Computed values

Compound	Symmetry	Functional	Remark	Formation energy from the elements [eV per atom]	observed
Cu2Au2SnPbO4	C2	HSE06	-	-0.58	-
RbLi2BN2	I4/mmm	RPA@r²SCAN	-	-0.78	-
LaPtNiSn	R3m	SCAN+rVV10	-	-0.81	-
Ta<sub>3</sub>Ru<sub>4</sub>Al	Cmmm, No. 65	SOGGA	-	-0.47	-
AgSn<sub>2</sub>Sb	R-3m, No. 166	LDA	-	0.04	-
ScMnPb	P6<sub>3</sub>/mmc, No. 194	HSE06	doubtful	-0.24	-
ScSeF	P6<sub>3</sub>/mmc, No. 194	LDA	-	-2.69	-
Cd<sub>2</sub>Gd<sub>2</sub>NiPtGe<sub>4</sub>	C222, No. 21	HSE06	-	-0.54	-
Mg<sub>3</sub>S<sub>2</sub>Se	Immm, No. 71	PBEsol	-	-1.41	-
Ag<sub>4</sub>CaAs<sub>2</sub>	R-3m, No. 166	PBEsol	-	-0.30	-
Ti<sub>5</sub>TaAl<sub>2</sub>C<sub>4</sub>	P-3m1, No. 164	optPBE-vdW	-	-0.84	-
Sn4P5N3	R3	PBEsol	-	0.14	-
LiVS<sub>3</sub>	Cm, No. 8	r²SCAN+D3(BJ)-ATM	-	-0.99	-
Mg2Hg3S4Te	R3m	r2SCAN	-	-0.65	-
HfZrTiS6	Cm	r2SCAN	doubtful: it includes the strain energy of another functional's geometry	-1.71	-
NaCl-type beryllium sulfide	-	PET-OMat-S (machine-learned potential)	-	-0.53	BeS (F-43m): formation enthalpy -233 kJ/mol (298 K, thermochemical tables)